Crystal & Symmetry & System & Functional & Remark & Result & observed \\
\hline
silicon (Si) & Pm-3m, cubic & - & r2SCAN+D3(BJ) & - & volume 16 Å³ per atom & Si (Fd-3m): volume = 20.02 Å³/atom (298 K, diffraction) \\
rubidium chloride (RbCl) & Fm-3m, cubic & using the KCl cell parameters & HSE06@PBE & - & calculated smallest direct gap 6.743 eV & unstrained RbCl (Fm-3m): band gap = 8.3 eV \\
WNbSi$_{4}$ & P4/mmm, tetragonal & - & r2SCAN+rVV10 & - & density of states within about 0.2 eV of the Fermi level 0.221 states/eV per atom & - \\
Rb$_{2}$MnSe$_{2}$ & Ibam, orthorhombic & +2.4% (100) biaxial strain, out-of-plane dimension fixed & GGA-PBE & - & mean distance to the nearest neighbour 3.002 Å; shortest distance from Mn to its first shell of neighbours 2.593 Å; longest distance from Mn to its first shell of neighbours 2.593 Å & - \\
Ca₂SnPCl₃ & P4/mmm, No. 123 & - & rev-vdW-DF2 & doubtful: the k-mesh, or the interpolation on it, may be too coarse & density of states within about 0.2 eV of the Fermi level 0.122 states/eV per atom & - \\
LiIrIn$_{2}$ & Fm-3m, cubic & - & GGA-PBE & - & elastic constant C44 67.78 GPa; Poisson's ratio (Hill average) 0.332; longitudinal speed of sound in a polycrystal 3.905 km/s; transverse speed of sound in a polycrystal 1.957 km/s; elastic Debye temperature 251.9 K & - \\
B2 sodium chloride & - & - & GGA-PBE & - & lattice constant a 3.505 Å; density 2.254 g/cm³; mean distance to the nearest neighbour 3.035 Å & NaCl (face-centred cubic, Fm-3m): density = 2.16 g/cm³ \\
RuNiGe$_{2}$ & P2$_{1}$, monoclinic & under biaxial strain of -1.5% in the (010) plane & GGA-PBE & - & longest distance from Ru to its first shell of neighbours 3.046 Å; strain normal to the (010) plane 1.929 % & - \\
Ga$_{2}$AlNAs$_{2}$ & P3m1, trigonal & - & GGA-PBE & - & volume 19 Å³ per atom & - \\
Cu$_{2}$InGaO$_{4}$ & P-6m2, hexagonal & - & r2SCAN+D4 & doubtful & hole mass (harmonic mean over directions) 3.159 m_e & - \\
KLaTi$_{2}$O$_{6}$ & P4/mmm, tetragonal & - & GGA-PBE & - & density 5.046 g/cm³; mean distance to the nearest neighbour 2.113 Å; lattice constant a 3.929 Å; lattice constant c 7.881 Å; mean distance from the K site to its 12 nearest neighbours 2.858 Å & - \\
HfPtS4 & P2/m & +2% biaxial strain in the (100) plane, other dimensions held & optB86b-vdW & - & energy relative to the unstrained cell 7.486 meV/atom; mean in-plane stress, positive in tension 2.990 GPa & - \\
Rb₂CsScF₆ & I4/m & -1.2% (110) biaxial strain & LDA & - & volume 18 Å³ per atom & - \\
stishovite (SiO2) & P42/mnm & -2.4% uniaxial strain along [110] & GGA-PBEsol & - & lowest optical phonon at the zone centre (negative if imaginary) 211.6 cm⁻¹; mean electronic relative permittivity 3.457 & unstrained SiO2 (amorphous): electronic permittivity = 2.13 \\
palladium ditelluride (PdTe$_{2}$) & - & two-dimensional (2D) nanosheet, isotropic in-plane strain of -1% & r²SCAN & doubtful & hole mass (harmonic mean over directions) 0.369 m_e & - \\
Ba2Fe2OS2F2 & I4/mmm & -2.4% uniaxial strain along [001] & GGA-PBEsol & - & largest spin moment on one atom 3.292 μB; energy relative to the unstrained cell 2.762 meV/atom; uniaxial stress, positive in tension -1.996 GPa & - \\
Pb$_{2}$ZrSnSe$_{6}$ & Cm, monoclinic & - & MACE-MPA-0 (machine-learned potential) & - & volume 35 Å³ per atom & - \\
La$_{2}$NiSnO$_{6}$ & P2$_{1}$/c, monoclinic & spin polarization neglected & GGA-PBE & - & energy relative to the ferromagnetic start 781.8 meV per Ni atom & - \\
cubic Sr₂CoMoO₆ & Fm3̄m & at 2 GPa & PET-OMat-S (machine-learned potential) & - & volume 13 Å³ per atom & - \\
CdZnIn$_{4}$O$_{8}$ & F-43m, cubic & under biaxial strain of +1% in the (110) plane & GGA-PBEsol & - & density 6.782 g/cm³; mean distance to the nearest neighbour 2.128 Å; shortest distance from Zn to its first shell of neighbours 2.059 Å; longest distance from Zn to its first shell of neighbours 2.080 Å; strain normal to the (110) plane -0.946 % & - \\
W$_{2}$IrNi & Pmm2, orthorhombic & using the W$_{2}$IrPt cell parameters & GGA-PBEsol & - & density of states within about 0.2 eV of the Fermi level 0.752 states/eV per atom; mean Fermi velocity 3.856 10⁵ m/s & - \\
In$_{3}$Al$_{4}$P$_{3}$As$_{4}$ & R3m, rhombohedral & 1.5 GPa & PBE+D3(BJ) & - & volume 24 Å³ per atom & - \\
Sn$_{2}$GeSiO$_{8}$ & P2/m, monoclinic & under biaxial strain of +1.5% in the (001) plane & GGA-PBE & - & calculated smallest direct gap 1.355 eV & - \\
InHF$_{2}$ & P4/mmm, tetragonal & -2.4% (001) biaxial strain, out-of-plane dimension fixed & GGA-PBE & - & mean electron effective mass 0.31 electron masses & - \\